DFT results

r2SCANh gives Bi4AsO4I (C2/m) a theoretical smallest direct gap of 1.077 eV.
GW (G₀W₀@PBE) predicts that Tl2TeCl6 (Fm-3m) (+1% uniaxial strain along [001]) has a theoretical smallest direct gap of 3.651 eV.
As measured, W0.5Mo0.5SSe (alloy, P63/mmc) has an optical gap of 1.74 eV (nanostructure, UV-Vis absorbance). HSE06@PBE gives ordered W0.5Mo0.5SSe (P3m1) (+2% biaxial strain in the (0001) plane) a theoretical smallest direct gap of 1.434 eV.
PBE0 gives marcasite-type osmium diphosphide a theoretical smallest direct gap of 2.566 eV.
rev-vdW-DF2 gives InScZnO4 (R3m) (at 12 GPa) a theoretical smallest direct gap of 2.125 eV.
HSE06@PBE predicts that SrC2N2Te2 (C2/c) has a theoretical smallest direct gap of 3.299 eV.
HSE06@PBE gives SrPbF4 (P4/nmm) (on the lattice of BaPbF4) a theoretical smallest direct gap of 5.367 eV.
HSE06@PBE gives In2Ga3YN6 (P3m1) (-1.5% biaxial strain in the (0001) plane) a theoretical smallest direct gap of 1.620 eV.